Calculated properties

## Y3Ru2Zn4 (C2/m), +3% biaxial strain in the (001) plane
HSEsol results
average volume per atom: 19.4 A^3/atom

## delafossite CuGaO2 (R-3m), +2.25% shear strain between [1-100] and [0001]
HSE06 results
remark: doubtful: the k-points may have missed a band edge, or a crossing of bands
calculated band gap E_g: 2.43 eV
expt.: unstrained CuGaO2 (R-3m): band gap 2.55 eV (powder, optical absorption)

## Sn2S2SeTe (P21/m)
PBEsol results
mean density of states in a window of roughly ±0.4 eV centred on E_F: 0.190 states/eV per atom

## MgTe (P42/mnm)
TASK results
strong-absorption edge at α = 10 × 10⁴ cm⁻¹: 5.329 eV
power reflection coefficient at 589 nm: 11.40 %
real part of the complex refractive index at 589 nm: 2.019
optical constant k at λ = 589 nm: 0.000
real part of the complex refractive index at 193 nm: 2.873
optical constant k at λ = 193 nm: 1.873

## Hg2Be5S7 (#119)
DD-r2SCANH+SOC results
calculated band gap E_g: 2.23 eV

## Hf6MnAsP (P-6), spins ferromagnetic
PBEsol results
average volume per atom: 17.8 A^3/atom

## CaCu2Al (#166), on the lattice of BaCu2Al
PBEsol results
B_0: 30 GPa

## Sr2AgAl (#11)
BEEF-vdW results
heat of formation: -0.21 eV atom⁻¹

## Sc5Ag4Zn (P4/mmm), -4.5% uniaxial strain along [110]
r2SCAN results
a: 3.306 Å
cell length c: 17.70 Å
density: 6.202 g/cc
average nearest-neighbor distance ⟨d_NN⟩: 2.878 Å
minimum first-shell distance around Zn: 2.827 Å
maximum distance from Zn to its first-shell neighbors: 2.916 Å

## Sr2AuCuP2 (#187), on the lattice of Sr2NiCuP2
r2SCAN results
B_0: 109 GPa

## AgZrNO (#123), at 10 GPa
optB88-vdW results
mean density of states in a window of roughly ±0.2 eV centred on E_F: 0.225 states/eV per atom
Fermi velocity averaged over the Fermi surface: 6.388 10⁵ m/s

## CS14 (#166), at 4.5 GPa
PBEsol+D3(BJ) results
calculated direct gap E_g,dir: 1.749 eV

## Mn3Si (#223)
PBEsol+SOC results
mean density of states in a window of roughly ±0.2 eV centred on E_F: 1.408 states/eV per atom
largest local spin magnetic moment μ_spin: 0.575 Bohr magnetons
magnitude of the largest atomic orbital magnetic moment: 0.010 Bohr magnetons
expt.: Mn3Si (Fm-3m): ordered moment 1.72 μB (for Mn, the larger of two Mn sites' moments, at a low temperature, by neutron diffraction, on a single crystal)

## Si2H2Cl4 (P21/c)
HSE06+D3 results
density: 1.649 g/cc
average nearest-neighbor distance ⟨d_NN⟩: 1.758 Å
a: 7.261 Å
b lattice parameter: 6.742 Å
cell length c: 8.543 Å
β angle of the conventional unit cell: 105.7 degrees

## C2Cl2FNS (#19), +1.2% biaxial strain in the (001) plane
HSE06+D3 results
calculated band gap E_g: 5.24 eV

## RuIn3 (P42/mnm)
WC results
calculated band gap E_g: 0.21 eV